Formula & Space group & System & Method & Result & experiment \\
\hline
RbLiTa2O6 & R3m, No. 160 & - & DFT-PBE & density ρ 6.931 g/cm3; avg. NN distance r_NN 2.027 angstrom; length of lattice vector a 5.672 angstrom; cell parameter along the c axis 14.20 angstrom; Rb-site bond length averaged over the 12 nearest neighbours 2.860 angstrom & - \\
Ti2AgIn & P4mm, No. 99 & uniaxial [100] strain of -1% & DFT-PBEsol & electronic density of states near the Fermi level (within about 0.2 eV) 0.953 states/eV per atom; avg. Fermi velocity v_F 2.708 10⁵ m/s & - \\
Mn2ZrTiO6 & R3 & -0.75% biaxial strain in the (0001) plane & LAK & magnetic moment per atom 0.00 μB per atom & - \\
2H-tungsten diselenide & - & biaxially strained by +3% in the (0001) plane & PBE+D3(BJ) & volume 20.8 Å³ per atom & unstrained WSe2 (P63/mmc): volume = 20.15 Å³/atom (diffraction) \\
TaWO4 & I-4m2 & - & DFT (r2SCAN) & heat of formation -2.35 eV/atom & - \\
NaTaS3 & R3c, No. 161 & - & SevenNet-0+D3(BJ) (machine-learned potential) & heat of formation -1.04 eV/atom & - \\
ordered Sc0.5Ga0.5N & P3m1, No. 156 & - & PW91 & volume 13.3 Å³ per atom & - \\
ScBiAl2O6 & I-42m, No. 121 & pressurized to 2.5 GPa & DFT (LDA) & volume 9.7 Å³ per atom & - \\